ZrO2 (P42/nmc) by PW91 => mean atomic volume 11 Å3/atom [experiment: volume 11.16 Å³/atom (diffraction)]
Zn2STe (P-4m2, #115) by GLLB-SC => theoretical lowest direct bandgap 1.694 eV
Li2ScNbRh4 (R-3m) by PBE => formation energy -0.5 eV/atom
HfZr2NbO8 (Pmm2), +2% biaxial strain in the (001) plane by MACE-MPA-0 (machine-learned potential) => E(ε) − E(0) 14.89 meV per atom, direction-averaged in-plane stress σ_ip (positive for tension) 10.19 GPa